GeMgN₂ in P2₁/c, (001) facet, d_slab = 8.3 Å by HSE06 -> calculated band gap 2.23 eV [lab value: GeMgN2 (Pna21): band gap = 4.28 eV (film, optical transmittance)]